Computed values

SnHfSc, (100) film, thickness ≈ 8 Å, indexed as {110} in the underlying tetragonal cell, Zr substituted for the outermost Sc by DFT (PBEsol) => mean distance to the nearest neighbour 2.927 Å, height between the outermost atoms 6.525 Å, distance from a replaced site to the nearest atom of the rest of the film 2.872 Å
V7Ta6(10-11) surface (R-3m), d_slab = 4.3 Å by hybrid DFT (HSE06) => work function 4.1 eV
cubic perovskite FeSrO3 (Pm-3m), Ta replacing Sr, on 1 of 7 sublattice sites by DFT (r2SCAN) (remark: doubtful: the result may have an error that comes from the set-up or the analysis) => mean distance from the doped site to its 12 nearest neighbours 2.474 Å
Al2GaAs2Sb (P1), neutral Ga-on-As antisite (site 2 of 4), 48-atom supercell, referenced to the pure elements by hybrid DFT (HSE06) (remark: doubtful: it includes the strain energy of another functional's geometry) => defect formation energy 3.0 eV
AlZr2Hf4As2 (Amm2) by DFT (PBEsol) => volume 19 Å³/atom
Mo2VNbSe6Te2 (Imm2) by HSE06+D3(BJ) => net moment 0.2 μB/atom
NbAgCs2S4 (Fddd) by DFT (r2SCAN) => volume 33 Å³/atom; vs experimental value: volume = 32.21 Å³/atom (diffraction)
SnZn3Pt4Ca2 (P-4m2), In replacing Zn (5-fold site), on 1 of 12 sublattice sites by DFT (r2SCAN) => substitution energy 0.1 eV